Calculated properties

crystal, space group, theory, remark, result, experiment
Ca2 Sr1 Zn1, Pnma, r2SCAN meta-GGA, -, average QTAIM atomic volume of Sr 28.7 Å³; average QTAIM atomic volume of Ca 27.7 Å³; average QTAIM atomic volume of Zn 65.0 Å³, -
Al4 Mn1 Ni3, Pmmm, r2SCAN meta-GGA, -, calculated E_g 0.00 eV, -
MnIn2SnCl6, R-3, HSE06 hybrid DFT, -, maximum absolute site-projected moment within Mn spheres 4.47 Bohr magnetons, -
Cu4 La3 Zn4, Immm, r2SCAN meta-GGA, -, volume per atom 20.2 A^3/atom, -
Na1 O12 Pu3 Rb2, R-3m, r2SCAN+U, -, n(Rb 4p) per atom summed over filled states 6.0; normalized first moment of the occupied Rb 4p projected density of states about the VBM -9.46 eV; n(Pu 6d) per atom summed over filled states 1.6; normalized first moment of the occupied Pu 6d projected density of states about the VBM -3.45 eV; n(Pu 5f) per atom summed over filled states 4.8; normalized first moment of the occupied Pu 5f projected density of states about the VBM -1.99 eV, -
Cs2LiAlP2, Ibam, r2SCAN+rVV10 shifted to the HSE06 gap, -, refractive index n_a at 589 nm 2.70; refractive index along the b axis at 589 nm 2.65; refractive index n in the crystallographic c direction at λ = 589 nm 2.79, -
Mn5 Nb1 Ti4, P4/mmm, r2SCAN meta-GGA, -, magnetic polarization J 0.32 T; spin polarization at the Fermi level -65 %, -
Fr1 Se2 Y1, R-3m, r2SCAN+rVV10, -, first-neighbor distance r(Y–Se) 2.89 Å; first-neighbor distance r(Fr–Se) 3.63 Å, -
Co1 Ga6 Ni2, P-3m1, r2SCAN meta-GGA, -, n(Co 3d) per atom summed over filled states 8.0; band center ε_3d − E_F of occupied Co states -1.48 eV; n(Ni 3d) per atom summed over filled states 8.9; band center ε_3d − E_F of occupied Ni states -2.16 eV; n(Ga 4s) per atom summed over filled states 1.1; band center ε_4s − E_F of occupied Ga states -6.61 eV, -
Al4 As4 Cd1 Se1, R3m, r2SCAN meta-GGA, -, normalized first moment of the occupied As 4p projected density of states about the VBM -2.40 eV; n(Se 4p) per atom summed over filled states 5.0; normalized first moment of the occupied Se 4p projected density of states about the VBM -2.62 eV, -
F5 H8 N1, I41/a, r2SCAN+rVV10 shifted to the HSE06 gap, -, n_∞ 1.31; ε_∞ 1.72; index of refraction n for 589 nm light 1.31; Δn (long-wavelength limit) 0.003; birefringence Δn at 589 nm 0.003; Abbe number V_d 130, -
Al1 S6 Sc2 Y1, R3, r2SCAN meta-GGA, -, slope of E_g versus pressure -10.1 meV/GPa; calculated volumetric deformation potential of the energy gap 0.89 eV; calculated slope of the minimum direct gap vs. ln(V/V_0) -0.34 eV; K 87.7 GPa, -
HoPtF7, P21/c, r2SCAN shifted to the HSE06 gap, 4f levels left out, direct absorption onset at α = 1 μm⁻¹ 4.81 eV; calculated blueshift of the absorption onset from the bandgap 0.19 eV; direct absorption onset at α = 10 μm⁻¹ 5.12 eV; 589 nm absorption coefficient due to k-conserving transitions 0.00 per μm; limiting efficiency of a 0.5-micrometre-thick solar cell based on the direct absorption spectrum 0.0 %, -
C16H15N2O3P, P-1, r2SCAN+rVV10, -, first-neighbor distance r(H–O) 1.02 Å; first-neighbor distance r(C–H) 1.08 Å; first-neighbor distance r(H–N) 1.08 Å; first-neighbor distance r(C–N) 1.33 Å; smallest carbon–carbon separation d_min 1.38 Å; first-neighbor distance r(P–O) 1.51 Å, -
Np1 S6 Sr2 Tl3, C2/m, r2SCAN+rVV10 shifted to the HSE06 gap, -, principal refractive index at 589 nm (24° from a) 2.95; refractive index along the b axis at 589 nm 3.28; refractive index n for 589 nm light polarised at 42° to the c axis 3.37, -
Br8 Mn2 Na1 Rb3, P-3m1, HSE06 hybrid DFT, -, maximum absolute site-projected moment within Mn spheres 4.37 Bohr magnetons, -
RuBr3 (ruthenium tribromide), Pmmn, r2SCAN meta-GGA, -, non-SOC r2SCAN band gap 0.15 eV, -
Cu1 Ni1 Rh1 Zr1, Pmmm, r2SCAN meta-GGA, -, average interband ε₂ between 800 and 2500 nm 18, -
Cl1 F1 In2, P21/m, r2SCAN+rVV10, -, electron band mass 0.33 m0, -
Au2 Cu8 Si1, C2/m, r2SCAN meta-GGA, -, average interband ε₂ between 800 and 2500 nm 39, -
K4 O4 Pd1, I4/m, r2SCAN meta-GGA, -, wavelength of the dip in R(λ) 530 nm; reflectivity at the dip wavelength 2 %, -
Ba2AgO2F2, I4/mmm, r2SCAN meta-GGA, -, silver 4d density of states at the Fermi energy per eV per silver atom 0.21; barium 5d density of states at the Fermi energy per eV per barium atom 0.003; oxygen 2p density of states at the Fermi energy per eV per oxygen atom 0.15; fluorine 2p density of states at the Fermi energy per eV per fluorine atom 0.00, -
Ti2RuAl, P4/mmm, r2SCAN meta-GGA, -, ω_p 3.05 eV; Fermi-surface rms average of v_F 2.88 ×10⁵ m/s; resistivity–mean free path product (ρλ) 16.5 ×10⁻¹⁶ Ω m²; lowest Drude plasma frequency 2.37 eV; plasma frequency along the direction where it is highest 3.34 eV; product of resistivity and electron mean free path along the most favourable axis 13.3 ×10⁻¹⁶ Ω m², -
LaCo4Ga, P-6m2, r2SCAN meta-GGA, -, average QTAIM atomic volume of La 20.2 Å³; average QTAIM atomic volume of Co 14.1 Å³; average QTAIM atomic volume of Ga 14.4 Å³, -
C4 Sc3 Ta2, C2/m, r2SCAN meta-GGA, -, E_f -0.70 eV atom⁻¹, -
Hf1 N1 Ti1 Zr2, P4/mmm, r2SCAN meta-GGA, -, volume-normalised absorption cross-section of a small spherical particle in water over 400–700 nm 15 μm²/μm³; volume-normalised absorption cross-section of a small spherical particle in water over 700–1350 nm 5.7 μm²/μm³, -
Ag1 Br5 K2 Mg1, Cmc21, HSE06 hybrid DFT, -, calculated E_g 4.14 eV, -
C18H18O, P21, r2SCAN+rVV10, -, n-type DOS effective mass 10 m0; effective DOS N_c (T = 300 K) 8.3e+20 cm^-3; energy of the next conduction band above the lowest one 0.00 eV; effective mass (holes) 21 m0; density-of-states mass m_d* for holes 9.5 m0; effective DOS N_v (T = 300 K) 7.4e+20 cm^-3, -
γ-nickel, -, r2SCAN meta-GGA, -, stiffness matrix element C11 311 GPa; stiffness matrix element C12 174 GPa; stiffness matrix element C44 147 GPa, "C11 250.8 GPa (single crystal, 298 K), C12 150 GPa (10 MHz pulse-echo), C44 124.7 GPa (cubic, single crystal, 298 K)"
anticotunnite dilithium oxide, -, r2SCAN shifted to the HSE06 gap, -, direct absorption onset at α = 1 μm⁻¹ 7.52 eV; calculated blueshift of the absorption onset from the bandgap 0.04 eV; direct absorption onset at α = 10 μm⁻¹ 7.86 eV; 589 nm absorption coefficient due to k-conserving transitions 0.00 per μm; limiting efficiency of a 0.5-micrometre-thick solar cell based on the direct absorption spectrum 0.0 %, -
F7 Hf1 In3, Cm, r2SCAN meta-GGA, -, conduction-band mass along the layers 0.70 m0; n-type DOS effective mass 1.5 m0; effective DOS N_c (T = 300 K) 4.6e+19 cm^-3; energy of the next conduction band above the lowest one 0.47 eV; effective mass (holes) 1.3 m0; in-plane effective mass of holes 2.2 m0, -
Se2 Ti9, Pbam, r2SCAN meta-GGA, "metallic, and in good metals electrons carry most of the heat", ratio of bulk modulus to shear modulus 2.09; longitudinal sound velocity 5.99 km s⁻¹; shear-wave speed c_s 3.24 km s⁻¹; average sound velocity 3.61 km s⁻¹; θ_D 421 K; minimum phonon thermal conductivity 1.1 W/m·K, -